DFT results

At the DFT-PBE level, a neutral Ga vacancy in LiGaSe2 (R3m) (28-atom cell) shows a net spin moment of the cell of 2.999 μB.
At the PBE0@PBE level, monoclinic InGa2As3 (Cm) shows a calculated widest gap near the Fermi level of 1.596 eV and a calculated gap between filled and empty levels of 1.596 eV.
At the DFT (LDA) level, the (001) surface of beta-tin Si (I41/amd) (6.6 Å film) (remark: doubtful: it includes the strain energy of another functional's geometry) shows a surface energy of 1.18 J/m2. In experiments on Si (Fd-3m), the surface energy is 1.23 J/m² ({111} implied).
According to DFT-PBEsol, tetragonal Ta3Ga2 (P4/mbm) has a volume of 16.4 Å³/atom.
At the GFN1-xTB (tight binding) level, a nanosheet of Zr2PtSe2S4 shows a hole mass (harmonic mean over directions) of 0.759 m_e.
At the r2SCAN+rVV10 level, a neutral O interstitial in WB (C2/c) (32-atom cell, W-rich) (remark: doubtful: it includes the strain energy of another functional's geometry) shows a formation energy of 2.20 eV.
According to DFT-PBEsol, hexagonal CdS(10-10) (14.3 Å slab) has a mean distance to the nearest neighbour of 2.484 Å, a distance between the film's outermost nuclei of 12.33 Å and a shortest distance between two atoms of 2.405 Å.
At the PET-OMat-S (machine-learned potential) level, In2Ga2AlAs5 (Cm) shows a lowest optical phonon at the zone centre (negative if imaginary) of 46.70 cm⁻¹.
At the DFT-PBEsol level, monoclinic TiTaSi4 (C2/m) shows a shortest distance between two atoms of 2.372 Å.
At the PBE+D3(BJ) level, a nanosheet of beta-GaSe (1L nanosheet) shows a mean distance to the nearest neighbour of 2.469 Å, a height between the outermost atoms of 4.835 Å and a lattice constant a of 3.776 Å.
At the PET-OMAD-S (machine-learned potential) level, triclinic W2VMoSi8 (P-1) shows a shear modulus (Hill average) of 159.3 GPa, a Young's modulus (Hill average) of 378.4 GPa, a highest zone-centre vibration of the computed cell of 425.5 cm⁻¹ and an energy of mixing from WMoSi4 and WVSi4 in the C2/m structure of -1.248 meV/atom.
According to vdW-DF2, the (11-20) surface of CdZnSe2 (P3m1) (6.2 Å film) has a calculated band gap of 1.58 eV. As measured, bulk CdZnSe2 (alloy, F-43m) has a band gap of 2.1 eV (experimental value quoted from Adachi's 2009 compilation).
According to DFT-r2SCAN, orthorhombic TiMoP2(010) (Imm2) (6.6 Å slab) has a surface energy of 2.37 J/m2.
According to HSE06@PBE, tetragonal LaBiOSe2(100) (P4/nmm) (8.2 Å slab) has an electron affinity of 4.03 eV.
At the DFT-PBEsol level, rhombohedral ZnGaPS (R3m) shows a lattice constant a of 3.818 Å, a lattice constant c of 18.74 Å, a density of 4.171 g/cm³, a mean distance to the nearest neighbour of 2.331 Å and a shortest distance between two atoms of 2.328 Å.
According to PBE+D3, Ruddlesden-Popper Ba2PbO4(001) (6.6 Å slab) has an electron affinity of 2.14 eV.
At the PBE+D3(BJ) level, a nanosheet of tetragonal CuSnO2 (P4mm) (2 layers thick) (remark: doubtful: the k-mesh, or the interpolation on it, may be too coarse) shows a work function of 5.16 eV.
According to DFT-HSE06, a sheet of PbGePBr (Pmn21) (2 layers) has an electron affinity of 4.46 eV.
At the DFT-PBEsol level, the (001) surface of MgGeO3 (C2/m) (18.7 Å film) shows an electron affinity of 3.83 eV.
According to DFT (LDA), rhombohedral FeCl2 (R-3m) has a density of states within about 0.2 eV of the Fermi level of 0.820 states/eV per atom, a mean Fermi velocity of 1.399 10⁵ m/s, a spin polarisation near the Fermi level of -100 % and a largest spin moment on one atom of 3.438 μB. In the lab, it shows an ordered moment of 4.5 μB (rhombohedral, for Fe, neutron diffraction).
According to DFT-PBEsol, a Zn-for-Al substitution (Zn_Al) in cubic Zr6AlSn (Pm-3) (substitution level 1/4) has a density of states within about 0.4 eV of the Fermi level of 1.162 states/eV per atom.
At the revPBE+D3(BJ) level, a sheet of Cu2SeTe (Pmm2) (2 layers) (remark: doubtful) shows a work function of 5.06 eV.
According to DFT-PBEsol, rutile TiO2(100) (6.9 Å slab) has an ionization potential of 7.81 eV. Measurements on TiO2 (P42/mnm) find an ionisation energy of 8.2 eV ((110) face).
According to r2SCAN+D3(BJ)-ATM, chalcopyrite CdGeAs2 (I-42d) has a calculated band gap of 0.17 eV. In the lab, it shows a band gap of 0.56 eV (295 K, infrared transmission).